GeNiPdSi (space group Pm, monoclinic)
functional: PBEsol
calculated bandgap energy: 0.0 eV

LiSi2N3 (space group Cmc21), (110) surface, 9.1 Å film
functional: LDA
ionization potential (IP): 5.8 eV

ordered Mo₀.₅W₀.₅Se₂ (space group P6̄m2, hexagonal), S_Se (next to 3 W), substituted fraction x = 1/16
functional: HSE06@PBE
calculated max. energy gap near E_F: 1.248 eV
calculated highest occupied to lowest unoccupied eigenvalue gap: 1.248 eV
observed: Mo0.5W0.5Se2 (monolayer, P63/mmc): optical gap 1.65 eV (monolayer, 12 K, photoluminescence)

Zr2N2S (space group P63/mmc), neutral Zr interstitial, 40-atom cell
functional: PBEsol
greatest distance moved by any host atom: 0.198 Å

SeTeZr (space group P6̄m2, hexagonal)
functional: MS2
remark: doubtful: the average over energy may be far from the value at the Fermi level itself, and can even change the other way
density of states within about 0.4 eV of the Fermi energy: 0.469 states/eV per atom

AuGe₄K₃(100) surface (space group Pmmn, orthorhombic), 9.9-Å-thick slab
functional: r2SCAN
E_vac − E_CBM: 2.9 eV

HfMo₃WZr (space group R3m, rhombohedral), Fe_Mo, substituted fraction x = 1/12
functional: PBEsol
substitution energy: 0.2 eV

N₈Ti₇W (space group P3̄m1, trigonal), V_Ti⁰ (site 1 of 3), 32 atoms per supercell, pure elements as reference
functional: PBEsol
defect formation energy: 3.6 eV